First-principles data

Calculations on trigonal NaInS<sub>2</sub> in P-3m1 with HSE06 yield a calculated band-gap energy of 3.0 eV. In the lab, NaInS2 (R-3m) shows a band gap of 2.3 eV.
Calculations on tetragonal PtS in P4<sub>2</sub>/m with HISS+SOC yield a calculated band-gap energy of 1.9 eV. Measurements on PtS (P42/mmc) find an optical gap of 1.4 eV (at an unstated temperature, by diffuse reflectance).
With r2SCAN, we obtain for GeSn6C in P3m1 a mean atomic volume of 29 Å³/atom.
With HSE06, we obtain for tetragonal Sb<sub>3</sub>O<sub>4</sub>Br in P4/mmm a calculated band-gap energy of 1.5 eV.
Calculations on monoclinic SiC in C2/m with GFN1-xTB (tight binding) yield a lowest zone-center optical phonon frequency (negative if imaginary) of 207.9 cm^-1.
With PBEsol, we obtain for orthorhombic W<sub>3</sub>Nb in Ama2 (remark: without LO-TO splitting) a highest-frequency Γ mode without LO–TO splitting of 289 cm^-1.
With r2SCAN, we obtain for monoclinic Te<sub>3</sub>SeO<sub>8</sub> in C2 (remark: doubtful: the cell and its end members may not have kept one structure) an enthalpy of mixing ΔH<sub>mix</sub> from the P41212 end members TeO<sub>2</sub> and SeO<sub>2</sub> of 1.846 meV per atom.
Calculations on Cs2Li2Cd2Se3S in C2 with HSE06 yield a calculated band-gap energy of 2.8 eV.
With r2SCAN, we obtain for cubic PdIn<sub>2</sub> in Fm-3m a mean atomic volume of 22 Å³/atom.
With PET-MAD-S 1.6 (machine-learned potential), we obtain for Fr2AgBiCl6 in Fm-3m an enthalpy of formation of -1.6 eV atom⁻¹.
Calculations on monoclinic Ba<sub>3</sub>SrC<sub>8</sub> in C2 with optB88-vdW yield a calculated band-gap energy of 2.2 eV.
With HSE06, we obtain for tetragonal Sc<sub>3</sub>Al<sub>2</sub>N<sub>5</sub> in I4/mmm a calculated band-gap energy of 1.3 eV.